We ran GGA-PBE on SnSiGe2 in No. 160 and found that its lattice parameter a is 4.175 Å, its length of lattice vector c is 20.54 Å, its D_calc is 4.694 g/cm³ and its average nearest-neighbor distance is 2.491 Å.

When RuCu2Co2 in No. 139 is calculated with MACE-MPA-0 (machine-learned potential), the bulk modulus is 186 GPa.

We ran PET-OMAD-S (machine-learned potential) on GeSi3 in No. 10 (-0.5% [100] uniaxial strain) and found that its lowest Γ-point phonon frequency excluding acoustic modes (imaginary reported as negative) is 66.97 cm^-1.

When CsLiAu2 in P4/mmm (at 2 GPa) is calculated with MS2 (remark: doubtful), the mean density of states in a window of roughly ±0.2 eV centred on EF is 0.129 states/eV per atom.

We ran PET-OMat-S (machine-learned potential) on WSiC2 in No. 186 (biaxially strained by +3% in the (0001) plane, cell otherwise fixed) (remark: without LO-TO splitting) and found that its maximum zone-center phonon frequency (no LO-TO splitting) is 689 cm^-1.

When PbCdTe2 in R-3m (-1.2% uniaxial strain along [0001]) is calculated with PET-MAD-S 1.6 (machine-learned potential), the atomic volume is 31.3 A^3/atom.

When Co in No. 225 is calculated with r²SCAN, the bulk modulus is 217 GPa. In the lab, it shows a bulk modulus of 182 GPa (300 K).

When VNiSi in F-43m is calculated with PET-OMat-S (machine-learned potential), the heat of formation is -0.36 eV atom⁻¹.

We ran optB88-vdW on InTe in No. 160 (lattice parameters set to InSe values) and found that its G_Hill is 18.48 GPa, its Hill Young's modulus EH is 50.24 GPa, its C11 is 83.71 GPa, its C12 is 45.10 GPa, its C13 is 44.96 GPa and its C33 is 101.9 GPa.

We ran PBE0@PBE on GaAlN2 in No. 156 and found that its calculated band gap Eg is 4.56 eV.

When a 2D sheet of ZnPbO2 is calculated with MACE-MPA-0 (machine-learned potential) (remark: without LO-TO splitting), the maximum zone-center phonon frequency (no LO-TO splitting) is 447 cm^-1.

When Ga2TeSe in No. 164 (biaxial ε∥ = +1%, (0001) plane) is calculated with GLLB-SC, the calculated band gap Eg is 0.73 eV. As measured, GaTe0.5Se0.5 (alloy, monoclinic, C2/m) has a band gap of 1.8 eV (nanostructure, photoluminescence).

When HfWN2 in No. 187 (+1.5% [1-100] uniaxial strain) is calculated with GGA-PBE, the mean density of states in a window of roughly ±0.2 eV centred on EF is 0.322 states/eV per atom.

When Cs2CdSe2O6 in No. 166 is calculated with HSE06@PBE, the calculated band gap Eg is 5.56 eV.

We ran RPBE on a sheet of Si and found that its electron work function is 4.53 eV.

We ran GGA-PBE on CuGaW2O8 in P2 and found that its hole effective mass (harmonic mean over directions) is 3.008 m₀.